Calculated properties

| Formula | Symmetry | Functional | Remark | Result | experiment |
|---|---|---|---|---|---|
| spinel cobalt chromite | - | HSE06+D3 | D3 may have made this false | lattice parameter a 8.278 angstrom | a = 8.328 Å (cubic spinel, ceramic, X-ray diffraction) |
| KNb3O8 (potassium triniobate) | Cmcm, orthorhombic | optB88-vdW | - | lattice parameter a 3.816 angstrom; cell parameter along the b axis 21.288 angstrom; unit-cell parameter c 8.974 angstrom | a = 3.799, b = 21.16, c = 8.903 Å (diffraction, on the paper's own axes) |
| Na2CdGe2S6 | Cc, monoclinic | B3LYP | - | lattice parameter a 7.597 angstrom; cell parameter along the b axis 12.941 angstrom; unit-cell parameter c 11.980 angstrom; lattice angle β 99.90 deg | - |
| Ti2GeC MAX phase | P63/mmc | GGA-PBE | - | lattice parameter a 3.088 angstrom; unit-cell parameter c 13.022 angstrom | a = 3.078, c = 12.934 Å (298 K) |
| Cs2MgGe3Se8 | P212121, orthorhombic | r²SCAN | - | lattice parameter a 7.748 angstrom; cell parameter along the b axis 13.145 angstrom; unit-cell parameter c 17.975 angstrom | a = 7.663, b = 12.724, c = 17.772 Å (293 K, diffraction, on the paper's own axes) |
| cubic thallic oxide | - | LDA | - | lattice parameter a 10.489 angstrom | a = 10.59 Å (D5_3 (bixbyite type), diffraction) |
| Bi2MnTe4 | R-3m | r2SCAN0 | - | lattice parameter a 4.332 angstrom; unit-cell parameter c 42.663 angstrom | a = 4.328, c = 40.912 Å (single crystal, single-crystal X-ray diffraction) |
| cubic perovskite potassium manganese trifluoride | - | r2SCAN+D4 | - | lattice parameter a 4.179 angstrom | a = 4.185 Å (235 K, high-resolution time-of-flight neutron powder diffraction) |
| calcite-type ferric borate | - | HSE | - | lattice parameter a 4.619 angstrom; unit-cell parameter c 14.533 angstrom | a = 4.628, c = 14.488 Å (calcite type, 298 K, X-ray powder diffraction) |
| rhombohedral BiFeO3 | R3c | r2SCAN0 | - | lattice parameter a 5.560 angstrom; unit-cell parameter c 13.881 angstrom | a = 5.58, c = 13.9 Å (rhombohedrally distorted perovskite R3c) |
| LiN3 | C2/m | r2SCAN+rVV10 | - | lattice parameter a 5.484 angstrom; cell parameter along the b axis 3.262 angstrom; unit-cell parameter c 4.802 angstrom; lattice angle β 104.15 deg | a = 5.627, b = 3.319, c = 4.979 Å (on the paper's own axes) |
| marcasite-type ruthenium diarsenide | - | SCAN | - | lattice parameter a 5.413 angstrom; cell parameter along the b axis 6.177 angstrom; unit-cell parameter c 2.980 angstrom | a = 5.428, b = 6.183, c = 2.969 Å (diffraction, on the paper's own axes) |
| alpha-alane (AlH3) | - | HSEsol | - | lattice parameter a 4.341 angstrom; unit-cell parameter c 11.702 angstrom | a = 4.449, c = 11.804 Å (α) |
| spinel cadmium chromite | - | rVV10 | - | lattice parameter a 8.704 angstrom | a = 8.567 Å (spinel) |
| HfAu2 | I4/mmm, tetragonal | r2SCAN+D4 | - | lattice parameter a 3.542 angstrom; unit-cell parameter c 8.706 angstrom | a = 3.52 Å (MoSi2 type) |
| Heusler Ru2TiSn | Fm-3m, cubic | B3LYP | - | lattice parameter a 6.302 angstrom | - |
| dolomite (calcium magnesium carbonate) | - | GGA-PBE | - | lattice parameter a 4.856 angstrom; unit-cell parameter c 16.222 angstrom | a = 4.807, c = 16.003 Å (dolomite, natural crystal, Mg site 1% Ca) |
| γ-cesium lead triiodide | - | HSEsol | - | lattice parameter a 8.945 angstrom; cell parameter along the b axis 12.374 angstrom; unit-cell parameter c 8.426 angstrom | a = 10.434, b = 4.79, c = 17.761 Å (293 K, diffraction, on the paper's own axes) |
| B11 ZrAg | - | RPBE | - | lattice parameter a 3.524 angstrom; unit-cell parameter c 6.719 angstrom | a = 3.47 Å (TiCu type (B11)) |
| Ni3Ti-type ZrPd3 | - | rev-vdW-DF2 | - | lattice parameter a 5.646 angstrom; unit-cell parameter c 9.279 angstrom | a = 5.612, c = 9.235 Å |
| Ga2SnGeS6 | Fdd2, orthorhombic | HSE | - | lattice parameter a 7.247 angstrom; cell parameter along the b axis 45.634 angstrom; unit-cell parameter c 11.991 angstrom | a = 7.229, b = 45.366, c = 11.607 Å (298 K, diffraction, on the paper's own axes) |
| scheelite-type LLF | - | r2SCAN+rVV10 | - | lattice parameter a 5.084 angstrom; unit-cell parameter c 10.479 angstrom | a = 5.132, c = 10.59 Å (scheelite type) |
| NaYTe4O10 | P42/nbc, tetragonal | GGA-PBEsol | - | lattice parameter a 8.950 angstrom; unit-cell parameter c 13.377 angstrom | a = 8.934, c = 13.485 Å (298 K, diffraction) |
| cementite (iron carbide) | Pnma, orthorhombic | OFR2 | - | lattice parameter a 5.037 angstrom; cell parameter along the b axis 6.617 angstrom; unit-cell parameter c 4.457 angstrom | a = 5.084, b = 6.738, c = 4.514 Å (60 K, diffraction, on the paper's own axes) |